Calculated properties

When Ga₄Mg₃Se₉ in P3̄m1 is calculated with HSE06, the calculated smallest direct band-gap energy E_g,dir is 1.31 eV.

We ran HSE06 on O₁₂P₂PbSiSn₄ in Iba2 and found that its calculated smallest direct band-gap energy E_g,dir is 4.36 eV.

When Al2Se3 in Cc is calculated with HSE06+D3, the calculated smallest direct band-gap energy E_g,dir is 3.07 eV, the ρ_calc is 4.08 g/cm3 and the formation energy ΔE_cp relative to the most competing phases is 31 meV atom⁻¹. As measured, it has a band gap of 3.1 eV (α, monoclinic) and a density of 3.91 g/cm³ (monoclinic).

We ran r²SCAN+rVV10 on GaInPS in P3̄m1 and found that its calculated smallest direct band-gap energy E_g,dir is 0.96 eV.

We ran HSE06 on PRhS₄ in C2/m and found that its calculated smallest direct band-gap energy E_g,dir is 2.29 eV.

We ran HSE06 on LiNaS₂Zn in P3m1 and found that its calculated smallest direct band-gap energy E_g,dir is 3.07 eV. In the lab, LiNaS2Zn (alloy, P-3m1) shows a band gap of 3.41 eV (UV-Vis transmission).

We ran HSE06 on α-BaCu₂Se₂ and found that its calculated smallest direct band-gap energy E_g,dir is 1.69 eV. Experiment gives it a band gap of 1.63 eV (diffuse reflectance).

When strontium tellurite in Pc (no spin) is calculated with r²SCAN, the calculated smallest direct band-gap energy E_g,dir is 3.66 eV.

When BaMg₄N₄Sr in P3̄m1 is calculated with HSE06, the calculated smallest direct band-gap energy E_g,dir is 2.18 eV.

When F₂KTl in P4/mmm is calculated with HSE06, the calculated smallest direct band-gap energy E_g,dir is 3.81 eV.

We ran HSE06 on AsBaPZn in Imm2 and found that its calculated smallest direct band-gap energy E_g,dir is 0.47 eV.

When cation-ordered rock-salt lithium orthoniobate is calculated with HSE06, the calculated smallest direct band-gap energy E_g,dir is 5.50 eV.

We ran HSE06 on InSeBr in Pmmn and found that its calculated smallest direct band-gap energy E_g,dir is 1.79 eV.

We ran HSE06 on CaSiSr in Pnma and found that its calculated smallest direct band-gap energy E_g,dir is 0.86 eV.

We ran HSE06 on Cs₄Ge₃O₁₆Ti₄ in R3m and found that its calculated smallest direct band-gap energy E_g,dir is 4.97 eV.

We ran HSE06 on K3LiI4 in R3m and found that its calculated smallest direct band-gap energy E_g,dir is 5.00 eV.

When B₂Mo₃O₁₂ in P31m is calculated with HSE06, the calculated smallest direct band-gap energy E_g,dir is 3.53 eV.

When ErO₆ScW in P312 is calculated with HSE06 (remark: 4f levels left out), the calculated smallest direct band-gap energy E_g,dir is 5.00 eV.

We ran r²SCAN on potassium yttrium carbonate in C2/c and found that its calculated smallest direct band-gap energy E_g,dir is 4.48 eV.

We ran HSE06 on La₂SnTe₅Tl₂ in Cm and found that its calculated smallest direct band-gap energy E_g,dir is 1.63 eV.

We ran r²SCAN on R-niobia and found that its calculated smallest direct band-gap energy E_g,dir is 3.35 eV. Experiment gives Nb2O5 (orthorhombic, Pbam) a band gap of 3.5 eV.

When O₁₀P₂Sn₅ in C2 is calculated with HSE06, the calculated smallest direct band-gap energy E_g,dir is 3.23 eV.

When KAuPo2 in P4/mbm is calculated with HSE06, the calculated smallest direct band-gap energy E_g,dir is 1.18 eV.

When Rb2MgGeBr6 in Pc is calculated with HSE06, the calculated smallest direct band-gap energy E_g,dir is 2.67 eV.

We ran HSE06 on CuNaSe in P6₃/mmc and found that its calculated smallest direct band-gap energy E_g,dir is 1.11 eV and its ρ_calc is 4.52 g/cm3.

We ran r²SCAN+rVV10 on bismuth telluride chloride in Pnma and found that its calculated smallest direct band-gap energy E_g,dir is 1.47 eV. In experiments on BiTeCl (polar hexagonal layered, P63mc), the band gap is 0.7 eV (optical spectroscopy).

We ran HSE06 on LaNbO4 in P21/c and found that its calculated smallest direct band-gap energy E_g,dir is 4.88 eV. Measurements on LaNbO4 (monoclinic fergusonite, C2/c) find a band gap of 4.35 eV (powder, UV-vis diffuse reflectance).

When AlGeLi₃O₅ in C2/c is calculated with HSE06, the calculated smallest direct band-gap energy E_g,dir is 5.50 eV.

When Mo2CCl2 in P-3m1 is calculated with HSE06, the calculated smallest direct band-gap energy E_g,dir is 0.70 eV.

We ran r²SCAN+rVV10 on BiCa₂ in I4/mmm and found that its calculated smallest direct band-gap energy E_g,dir is 0.27 eV.

When B₃O₆Sb in C2 is calculated with HSE06, the calculated smallest direct band-gap energy E_g,dir is 5.85 eV.

We ran HSE06 on GaNi₂SbZr₂ in P4̄m2 and found that its calculated smallest direct band-gap energy E_g,dir is 0.30 eV.